Calculated properties

compound  symmetry  case  functional  remark  result  expt.
NbSi2C3  Imm2, orthorhombic  -  DFT-PBEsol  without LO-TO splitting  highest phonon wavenumber at q = 0 (without LO–TO splitting) 772 cm⁻¹  -
CuAl2-type In2Cu  -  -  AM05  -  D(E) averaged from about 0.2 eV below to about 0.2 eV above E_F 0.367 states/eV per atom  -
In5Ga2Sb7  I-4m2, tetragonal  -  PET-OMAD-S (machine-learned potential)  -  G_Hill 21.24 GPa; VRH Young's modulus 54.71 GPa; C11 74.67 GPa; C12 18.85 GPa; C13 34.91 GPa; C33 60.48 GPa  -
HfZr3Ga4Sb4  I4mm  -  PET-OMAD-S (machine-learned potential)  -  ΔE_f -0.51 eV atom⁻¹  -
CoTeO  P4/nmm, tetragonal  -  MACE-MPA-0 (machine-learned potential)  -  mean atomic volume 19.8 A^3/atom  -
Pt  -  -  optB86b-vdW  -  D(E) averaged from about 0.2 eV below to about 0.2 eV above E_F 1.859 states/eV per atom; ⟨v_F⟩ 4.132 10⁵ m/s; direction-averaged Drude plasma frequency 8.628 eV; bulk resistivity × MFP, directional mean 3.541 10⁻¹⁶ Ω m²  plasma energy 5.15 eV (Drude fit by eye to infrared optical constants)
Co2FeSn  P4/mmm, tetragonal  -  DFT-PBEsol  -  incompressibility 173 GPa  -
Mg4Nb2PdAu5  I4/mmm  -  DFT-r2SCAN  -  D(E) averaged from about 0.4 eV below to about 0.4 eV above E_F 0.455 states/eV per atom; largest normal-mode wavenumber at the simulation cell's Brillouin-zone center 306.8 cm⁻¹; enthalpy of mixing ΔH_mix from the P4/mmm end members Mg2NbPd3 and Mg2NbAu3 -0.333 meV/atom  -
Hf6Se5S  P-62m, hexagonal  -  DFT (LDA)  doubtful: it includes the strain energy of another functional's geometry  ΔE_f -1.29 eV atom⁻¹  -
ZrAuZn  Amm2, orthorhombic  -  HISS  -  D(E) averaged from about 0.4 eV below to about 0.4 eV above E_F 0.489 states/eV per atom  -
LiAgCdSiSe3Te  P1, triclinic  -  DFT-r2SCAN  doubtful  orientationally averaged effective hole mass (harmonic average) 0.903 m0  -
Lu3C2  P-3m1, trigonal  -  DFT-HSE06  -  lowest zone-centre optic mode frequency (negative when imaginary) 68.31 cm⁻¹  -
InAl2NAs2  I-4m2, tetragonal  (001) biaxial strain, ε = +3%  DFT-PBEsol  -  elastic strain energy 13.18 meV/atom; half-trace of the in-plane stress tensor (compression negative) 3.733 GPa  -
Zn3N2  P-3m1, trigonal  -  DFT-PBEsol  -  lowest zone-centre optic mode frequency (negative when imaginary) -120.7 cm⁻¹  -
Zr2Co2Ag  Immm, orthorhombic  -  AM05  -  D(E) averaged from about 0.2 eV below to about 0.2 eV above E_F 0.904 states/eV per atom; spin polarisation near the Fermi level -4.01 %; largest on-site spin moment 0.303 μB  -
In3GaAs3Sb  Pmm2, orthorhombic  -  PET-MAD-S 1.6 (machine-learned potential)  -  ΔE_f -0.32 eV atom⁻¹  -